At the PBEsol level, beta-quartz SiO₂ ((0001) plane strained biaxially by -1%) shows a volume per atom of 13.7 Å^3/atom. As measured, unstrained SiO2 (P6222) has a volume of 13.23 Å³/atom (diffraction).

According to WC, Sr₂ZrSnO₆ (space group P4/mmm) has a volume per atom of 13.9 Å^3/atom.

According to PBE, Hf3TiO8 (space group C222) has a volume per atom of 13.5 Å^3/atom.

According to LDA, La₂AuCoSb₄ (space group P4̄m2) ((001) plane strained biaxially by -1.5%) has a volume per atom of 23.8 Å^3/atom.

At the rev-vdW-DF2 level, h-BN shows a volume per atom of 9.0 Å^3/atom. Experimentally, it has a volume of 9.04 Å³/atom (diffraction).

At the PET-OMat-S (machine-learned potential) level, Ga₆AlP₃As₄ (space group R3m) (uniaxial strain ε = +1.5% along [112̄0]) shows a volume per atom of 22.7 Å^3/atom.

According to PBE, ErCo2Ge (space group Pnma) has a volume per atom of 15.5 Å^3/atom.

According to rev-vdW-DF2, TaWSe₄ (space group P6̄m2) has a volume per atom of 21.3 Å^3/atom.

According to r2SCAN, TiSn₃Se₈ (space group R3̄m) has a volume per atom of 26.3 Å^3/atom.

According to PET-OMat-S (machine-learned potential), Ba₂TiSnO₆ (space group Pmm2) (uniaxial strain ε = +0.5% along [001]) has a volume per atom of 14.1 Å^3/atom.

According to PBEsol, YAl₂N₃ (space group Cmc2₁) has a volume per atom of 12.4 Å^3/atom.

According to rev-vdW-DF2, Sn₂PbSi (space group R3m) has a volume per atom of 33.3 Å^3/atom.

According to PET-MAD-S 1.6 (machine-learned potential), RbWN₂F (space group P4/mmm) has a volume per atom of 13.6 Å^3/atom.

According to PBEsol, Si₂CGe (space group Pm) (uniaxial strain ε = +2.4% along [001]) has a volume per atom of 15.5 Å^3/atom.

At the PET-MAD-S 1.6 (machine-learned potential) level, TaNb2W4Al (space group P4/mmm) shows a volume per atom of 16.5 Å^3/atom.

According to GFN1-xTB (tight binding), B₆N₃AsP₂ (space group Cm) ((001) plane strained biaxially by +3%) has a volume per atom of 9.5 Å^3/atom.

According to LDA, GaN (space group P6₃/mmc) has a volume per atom of 15.3 Å^3/atom. Experiment gives GaN (P63mc) a volume of 11.52 Å³/atom (diffraction).

According to SevenNet-l3i5 (machine-learned potential), CuNbO₃ (space group R3c) has a volume per atom of 11.5 Å^3/atom. In experiments on CuNbO3 (C2/m), the volume is 13.54 Å³/atom (diffraction).

According to PET-OMat-S (machine-learned potential), CdZnTe₂ (space group R3m) ((0001) plane strained biaxially by -3.6%) has a volume per atom of 31.3 Å^3/atom.

According to PET-OMAD-S (machine-learned potential), TiWO₅ (space group Amm2) ((001) plane strained biaxially by +2.4%) has a volume per atom of 13.3 Å^3/atom.

According to GFN1-xTB (tight binding), CuAu-I AlGaAs₂ ((110) plane strained biaxially by -1.5%) has a volume per atom of 22.5 Å^3/atom.

At the rev-vdW-DF2 level, WO2F2 (space group Pmc21) shows a volume per atom of 19.5 Å^3/atom.

At the SevenNet-l3i5 (machine-learned potential) level, MgCd₂Se₃ (space group P3m1) (P3m1 ordering, 17% unlike pairs) shows a volume per atom of 29.0 Å^3/atom.

According to PET-OMat-S (machine-learned potential), InSbPAs (space group Pmm2) (remark: doubtful: it relaxed to a cell whose proportions differ from the given one's by over 8%) has a volume per atom of 24.7 Å^3/atom.